DFT results

Compound  Symmetry  System  Method  Remark  Result  measured
Pt3FeSi4  #146  -  PBEsol  -  density 11.67 g cm⁻³; average nearest-neighbour interatomic distance 2.396 angstrom; unit-cell parameter a 6.808 angstrom; length of lattice vector c 8.011 angstrom; average distance from the Pt site to its 13 nearest neighbors 2.757 angstrom  -
PbZnPSb  #25  -  PBE  -  density 6.035 g cm⁻³; average nearest-neighbour interatomic distance 2.564 angstrom; unit-cell parameter a 4.337 angstrom; b lattice parameter 4.381 angstrom; length of lattice vector c 6.160 angstrom; average distance from the Pb site to its 4 nearest neighbors 2.808 angstrom  -
Al2Cu5Ni  #166  -  PBEsol  -  density 7.508 g cm⁻³; average nearest-neighbour interatomic distance 2.472 angstrom; unit-cell parameter a 4.065 angstrom; length of lattice vector c 19.95 angstrom; average distance from the Ni site to its 14 nearest neighbors 2.647 angstrom  -
Cu2BaPAs  #99  -  r²SCAN  -  density 5.165 g cm⁻³; average nearest-neighbour interatomic distance 2.497 angstrom; unit-cell parameter a 4.174 angstrom; length of lattice vector c 6.833 angstrom; average distance from the Cu site to its 4 nearest neighbors 2.400 angstrom  -
SnCdO2  #123  -  PBE  -  density 7.198 g cm⁻³; average nearest-neighbour interatomic distance 2.460 angstrom; unit-cell parameter a 3.512 angstrom; length of lattice vector c 4.921 angstrom; average distance from the Sn site to its 6 nearest neighbors 2.476 angstrom  -
CaZnAsI  P3m1  -  PBE+D3(BJ)  -  density 4.071 g cm⁻³; average nearest-neighbour interatomic distance 2.693 angstrom; unit-cell parameter a 4.263 angstrom; length of lattice vector c 7.964 angstrom; average Ca-site bond length (first coordination sphere) 2.783 angstrom  -
Ge3N4  #220  -  r²SCAN  -  density 5.755 g cm⁻³; average nearest-neighbour interatomic distance 1.847 angstrom; unit-cell parameter a 6.812 angstrom; shortest Ge nearest-neighbor distance 1.847 angstrom  Ge3N4 (hexagonal): density 5.25 g/cm³ (powder, 298 K)
Cd2SrSb2  #164  -  r²SCAN  -  density 5.976 g cm⁻³; average nearest-neighbour interatomic distance 2.994 angstrom; unit-cell parameter a 4.755 angstrom; length of lattice vector c 7.891 angstrom; average distance from the Cd site to its 4 nearest neighbors 2.920 angstrom  a = 4.709, c = 7.822 Å (diffraction)
Ga2AsBi  #115  -  PBEsol  -  density 6.520 g cm⁻³; average nearest-neighbour interatomic distance 2.556 angstrom; unit-cell parameter a 4.232 angstrom; length of lattice vector c 6.020 angstrom; average distance from the Bi site to its 4 nearest neighbors 2.686 angstrom  -
rutile MoO2  -  -  r²SCAN  -  density 6.182 g cm⁻³; average nearest-neighbour interatomic distance 2.000 angstrom; unit-cell parameter a 4.638 angstrom; length of lattice vector c 3.195 angstrom; average distance from the Mo site to its 6 nearest neighbors 2.031 angstrom  a = 4.847, c = 2.814 Å (diffraction); MoO2 (rutile-type): density 6.47 g/cm³
Ga2YN3  #156  -  PBE  -  density 5.391 g cm⁻³; average nearest-neighbour interatomic distance 2.027 angstrom; unit-cell parameter a 3.395 angstrom; length of lattice vector c 16.68 angstrom; average distance from the Y site to its 4 nearest neighbors 2.201 angstrom  -
ordered Sn0.5Ge0.5O2  #12  -  PBEsol  -  density 3.458 g cm⁻³; average nearest-neighbour interatomic distance 1.788 angstrom; unit-cell parameter a 12.40 angstrom; b lattice parameter 6.000 angstrom; length of lattice vector c 8.219 angstrom; conventional unit cell angle β 126.7 °  -
MgSiP2  #156  -  PBE  -  density 2.182 g cm⁻³; average nearest-neighbour interatomic distance 2.289 angstrom; unit-cell parameter a 3.889 angstrom; length of lattice vector c 6.641 angstrom; average P-site bond length (first coordination sphere) 2.364 angstrom  MgSiP2 (chalcopyrite, I-42d): density 2.29 g/cm³ (from lattice constants)
PbTiO2Te  Pmm2  -  PBEsol  -  density 6.852 g cm⁻³; average nearest-neighbour interatomic distance 2.234 angstrom; unit-cell parameter a 3.701 angstrom; b lattice parameter 5.034 angstrom; length of lattice vector c 5.394 angstrom; average distance from the Te site to its 2 nearest neighbors 2.767 angstrom  -
VTaN2  #156  -  PBE  -  density 9.053 g cm⁻³; average nearest-neighbour interatomic distance 1.908 angstrom; unit-cell parameter a 3.091 angstrom; length of lattice vector c 5.761 angstrom; average distance from the V site to its 4 nearest neighbors 1.914 angstrom  -
WNbS4  #8  -  rev-vdW-DF2  -  density 6.092 g cm⁻³; average nearest-neighbour interatomic distance 2.427 angstrom; unit-cell parameter a 12.17 angstrom; b lattice parameter 3.252 angstrom; length of lattice vector c 5.647 angstrom; conventional unit cell angle β 98.94 °  -
BaBrI  #216  -  PBEsol  -  density 4.566 g cm⁻³; average nearest-neighbour interatomic distance 3.438 angstrom; unit-cell parameter a 7.940 angstrom; average distance from the Br site to its 4 nearest neighbors 3.438 angstrom  BaBrI (Pnma): density 5.2 g/cm³ (single crystal, Eu-doped)
PtMo  #51  -  PBEsol  -  density 16.25 g cm⁻³; average nearest-neighbour interatomic distance 2.718 angstrom; unit-cell parameter a 4.456 angstrom; b lattice parameter 2.718 angstrom; length of lattice vector c 4.913 angstrom; average distance from the Pt site to its 12 nearest neighbors 2.761 angstrom  a = 4.475, b = 2.729, c = 4.914 Å (on the paper's own axes); PtMo (phase not stated): density 15.7 g/cm³ (approximate)
PtMnSb  I-4m2  -  PBEsol  not the ground state  density 10.57 g cm⁻³; average nearest-neighbour interatomic distance 2.667 angstrom; unit-cell parameter a 4.384 angstrom; length of lattice vector c 6.079 angstrom; average distance from the Pt site to its 8 nearest neighbors 2.667 angstrom  PtMnSb (C1b, F-43m): density 10.38 g/cm³ (slowly cooled from 850 C, ordered)
MgNb2O5  Cmcm  -  PBEsol  -  density 4.900 g cm⁻³; average nearest-neighbour interatomic distance 1.959 angstrom; unit-cell parameter a 3.710 angstrom; b lattice parameter 10.84 angstrom; length of lattice vector c 9.777 angstrom; average distance from the Nb site to its 6 nearest neighbors 2.112 angstrom  -
TiLa2ZnO6  #148  -  PBE  -  density 6.416 g cm⁻³; average nearest-neighbour interatomic distance 2.067 angstrom; unit-cell parameter a 5.676 angstrom; length of lattice vector c 13.55 angstrom; average distance from the Zn site to its 6 nearest neighbors 2.114 angstrom  -
1T-TiTe2  P-3m1  -  PBE+D3(BJ)  -  density 6.723 g cm⁻³; average nearest-neighbour interatomic distance 2.744 angstrom; unit-cell parameter a 3.690 angstrom; length of lattice vector c 6.349 angstrom; average distance from the Ti site to its 6 nearest neighbors 2.744 angstrom  density 6.28 g/cm³, a = 3.767, c = 6.492 Å (single crystal)
Al3Co  #166  -  PBE  -  density 4.038 g cm⁻³; average nearest-neighbour interatomic distance 2.543 angstrom; unit-cell parameter a 2.833 angstrom; length of lattice vector c 24.83 angstrom; average distance from the Co site to its 6 nearest neighbors 2.447 angstrom  -
NbHfSiGe  #25  -  PBEsol  -  density 9.232 g cm⁻³; average nearest-neighbour interatomic distance 2.639 angstrom; unit-cell parameter a 3.710 angstrom; b lattice parameter 7.648 angstrom; length of lattice vector c 4.718 angstrom; average distance from the Hf site to its 11 nearest neighbors 2.882 angstrom  -
bcc Co  -  -  PBEsol  -  density 9.291 g cm⁻³; average nearest-neighbour interatomic distance 2.392 angstrom; unit-cell parameter a 2.762 angstrom; average distance from the Co site to its 8 nearest neighbors 2.392 angstrom  a = 2.82 Å (bcc); Co (α, hcp, P63/mmc): density 8.9 g/cm³ (293 K)
TlMnF3  Pm-3m  -  PBEsol  -  density 7.052 g cm⁻³; average nearest-neighbour interatomic distance 2.278 angstrom; unit-cell parameter a 4.207 angstrom; average distance from the Tl site to its 12 nearest neighbors 2.975 angstrom  density 6.79 g/cm³ (cubic perovskite), a = 4.25 Å (perovskite)
ordered Sn0.5Ge1.5Hf  #119  -  PBE  -  density 6.606 g cm⁻³; average nearest-neighbour interatomic distance 2.647 angstrom; unit-cell parameter a 4.460 angstrom; average distance from the Hf site to its 4 nearest neighbors 2.636 angstrom  -
Cd2SbBr  #156  under 8 GPa  PBE+D3(BJ)  -  density 7.129 g cm⁻³; average nearest-neighbour interatomic distance 2.777 angstrom; min. Br–1NN distance 2.658 angstrom; maximum first-shell bond length around bromine 2.921 angstrom; relative volume variation -17.63 %  -
Ti2CsP2  #139  -  PBE  -  density 3.604 g cm⁻³; average nearest-neighbour interatomic distance 2.740 angstrom; unit-cell parameter a 4.246 angstrom; average distance from the Ti site to its 4 nearest neighbors 2.450 angstrom  -
HfZrO4  Pmmm  -  PBEsol  -  density 7.369 g cm⁻³; average nearest-neighbour interatomic distance 2.082 angstrom; unit-cell parameter a 3.220 angstrom; b lattice parameter 6.833 angstrom; length of lattice vector c 6.835 angstrom; average distance from the Zr site to its 6 nearest neighbors 2.093 angstrom  -
NaCuVN2  P-4m2  -  PBEsol  -  density 4.155 g cm⁻³; average nearest-neighbour interatomic distance 2.079 angstrom; unit-cell parameter a 3.458 angstrom; length of lattice vector c 5.530 angstrom; average distance from the Na site to its 10 nearest neighbors 2.939 angstrom  -
TaVSe5  I4mm  -  PBEsol  -  density 4.116 g cm⁻³; average nearest-neighbour interatomic distance 2.332 angstrom; unit-cell parameter a 6.577 angstrom; length of lattice vector c 11.69 angstrom; average distance from the Se site to its 2 nearest neighbors 2.386 angstrom  -